Calculated properties

Calculations on MgYRh2Sn2 [P-3m1] with DFT (r2SCAN) yield a calculated bandgap of 0.0 eV. Calculations on In5Al3As5Sb3 [R3m, #160] with DFT-LDA yield a calculated bandgap of 0.0 eV. Calculations on magnesium orthostannate (Mg2SnO4) [C2/m, #12] ([100] axis strained uniaxially by +1.5%) with RS-DDH yield a calculated bandgap of 5.0 eV. Calculations on tetragonal perovskite strontium stannate (biaxially strained by +3% in the (001) plane, cell otherwise fixed) with DFT (PBEsol) yield a calculated bandgap of 1.2 eV. Experiment gives unstrained SrSnO3 (Pnma) a band gap of 3.9 eV (powder, 295 K, UV-Vis-NIR reflectance). With hybrid DFT (HSE06), we obtain for SrMg4Ag5 [P4/mmm, #123] a calculated bandgap of 0.0 eV. With WC, we obtain for MgHg3S2Se2 [Fmm2, #42] (remark: doubtful: the gap is so narrow that the bands may be crossed or inverted) a calculated bandgap of 0.0 eV. Calculations on Co5Pd2Ni5 [C2/m, #12] (biaxially strained by -3% in the (010) plane, cell otherwise fixed) with DFT (PBEsol) yield a calculated bandgap of 0.0 eV. Calculations on Fe3Cu [Cmcm, #63] with hybrid DFT (HSE06) yield a calculated bandgap of 0.0 eV. With BEEF-vdW, we obtain for WMoS4 [Pmmn, #59] a calculated bandgap of 1.0 eV. When WMoS4 (alloy, P63/mmc) is measured, the band gap is 1.4 eV (photoluminescence at ambient conditions). With WC, we obtain for LuHOSe [P2_1/m, #11] a calculated bandgap of 2.1 eV. With DFT (PBEsol), we obtain for Mo2CoPtAl8 [R3, #146] a calculated bandgap of 0.0 eV. With DFT (r2SCAN), we obtain for UFeGa5 [P4/mmm, #123] (uniaxially strained by +3% along [110], zero transverse strain) (remark: doubtful) a calculated bandgap of 0.0 eV. Experimentally, unstrained UFeGa5 (P4/mmm) has a band gap of 0 eV (a metal, no gap). With BEEF-vdW, we obtain for Co6VSi4 [P-6m2] (on the lattice of Co6ZrSi4) a calculated bandgap of 0.0 eV. Calculations on chalcopyrite-type CuPN2 (biaxially strained by +1.6% in the (100) plane, cell otherwise fixed) with GW (G0W0 from HSE06) yield a calculated bandgap of 3.4 eV. With r²SCAN+SOC, we obtain for NaBaCdSb [P-43m, #215] a calculated bandgap of 0.0 eV. With r²SCAN+rVV10, we obtain for YCoIn [C2/m, #12] a calculated bandgap of 0.0 eV. Calculations on Ti5WNi4 [P4/mmm, #123] with DFT (r2SCAN) yield a calculated bandgap of 0.0 eV. With hybrid DFT (HSE06), we obtain for LaIn2 [P6/mmm, #191] (cell parameters taken from GdIn2) a calculated bandgap of 0.0 eV. Calculations on Mg3HfAu4 [P4/mmm] with OFR2 yield a calculated bandgap of 0.0 eV. With DFT (PBEsol), we obtain for Tl4MoS4 [P-43m, #215] a calculated bandgap of 0.0 eV. Calculations on Hf4B3C [Pm-3m, #221] with MS2 yield a calculated bandgap of 0.0 eV. With BLYP, we obtain for Mn3CuAl4 [Pmmm, #47] a calculated bandgap of 0.0 eV. With hybrid DFT (HSE06), we obtain for K2TlNbO4 [I-42m, #121] a calculated bandgap of 4.9 eV. Calculations on C7H5NTe5 [P-1, #2] with HSE06+D3(BJ) (remark: doubtful: the cells may differ in a second way, such as a distortion that only some of them made, so their differences needn't come from the stated change) yield a calculated bandgap of 0.5 eV.